| formula | symmetry | case | functional | calculated band-gap energy [eV] | experiment |
|---|---|---|---|---|---|
| C₁₆H₄F₆P₂Se₂ | P1̄ | - | HSE12 | 2.34 | - |
| MoPt | Pmma | under biaxial strain of +1.5% in the (001) plane | mBEEF | 0.00 | - |
| CI₂Se₄ | Pna2₁ | at 4 gigapascals | HSE06+D3 | 1.99 | - |
| Ta3GaC2 | P63/mmc | - | SCAN | 0.00 | - |
| GaAl₂N₃ | Amm2 | - | vdW-DF | 2.56 | GaAl2N3 (alloy, P63mc): band gap 4.87 eV (film, optical transmittance and reflectance) |
| Pd₃Fe₇ | C2/m | FM state | HSEsol | 0.00 | - |
| Cu₂ZnCdGa₂S₆ | P1 | - | DFT-LDA | 0.51 | - |
| BSe | R3̄m | at 1 gigapascals | HSE06+D3 | 2.61 | - |
| D03 Fe₃Ge | - | under uniaxial strain of +1.5% in the [111] direction | BEEF-vdW | 0.00 | - |
| Ta₄Cr₂C₃ | P3m1 | - | HSE | 0.00 | - |
| Sr4Zn | I4/mmm | -1.2% biaxial strain in the (100) plane | GGA-PBEsol | 0.00 | - |
| Ru₂CoAgAl₆ | Amm2 | - | GGA-PBEsol | 0.00 | - |
| V3CoGaTe8 | R3m | - | HSE | 0.00 | - |
| A15 V₃Pd | - | under uniaxial strain of +1.5% in the [111] direction | r²SCAN | 0.00 | unstrained V3Pd (A15, Pm-3n): band gap 0 eV (a metal, no gap) |
| SrCa₂WN₄ | Pmn2₁ | - | GGA-PBEsol | 2.70 | - |
| TiGe₂ | Pnma | - | r²SCAN | 0.00 | TiGe2 (Fddd): band gap 0 eV (metallic, no gap) |
| A15 Mo₃Si | - | under uniaxial strain of -1.5% in the [001] direction | M11-L | 0.00 | unstrained Mo3Si (Pm-3n): band gap 0 eV (a metal, no gap) |
| KAlTe2 | P42/m | +1.5% biaxial strain in the (001) plane | HSE | 2.77 | - |
| C₂₀H₁₀N₄O₂ | P1̄ | at 4 gigapascals | M08-SO | 3.99 | - |
| LaAg2O4 | I41/a | -1.5% biaxial strain in the (001) plane | HSE | 0.00 | - |
| Sr₂ZrTiO₆ | P4/mmm | - | GW (G₀W₀@r2SCAN) | 3.61 | - |
| CsCuAs | C2/m | under biaxial strain of -1% in the (100) plane | HSE | 0.00 | - |
| MoP₂ | C2/m | under uniaxial strain of -2.4% in the [001] direction | HSE | 0.00 | unstrained MoP2 (orthorhombic Cmc21): band gap 0 eV (metallic, no gap) |
| Ca₂Rh₃Zn | R3̄m | - | HSE | 0.00 | - |
| RbOsBr₆ | R3̄m | at 1 gigapascals | HSE | 1.05 | - |
| KTaN₂ | Fd3̄m | - | DFT-LDA | 1.31 | KTaN2 (Pbca): band gap 2.5 eV (powder, diffuse reflectance) |
| SrFeCr₂O₈ | P3̄m1 | under uniaxial strain of -2% in the [112̄0] direction | r²SCAN | 0.00 | - |
| Ga₃N₂As | R32 | - | r²SCAN | 1.84 | - |
| wurtzite InN | - | [11̄00]–[112̄0] shear strain: +2.25% | B3LYP | 0.91 | unstrained InN (wurtzite, P63mc): band gap 0.7 eV (298 K, approximate) |
| InAg₂Sb | P4/mmm | - | rMGGAC | 0.00 | - |
| UAsTe | P4/nmm | (001) in-plane biaxial strain of +4.5%, no out-of-plane cell relaxation | DFT-LDA | 0.00 | unstrained UAsTe (UGeTe type, I4/mmm): band gap 0 eV (metallic, no gap) |
| SnGePb₈ | Imm2 | - | revTPSS | 0.00 | - |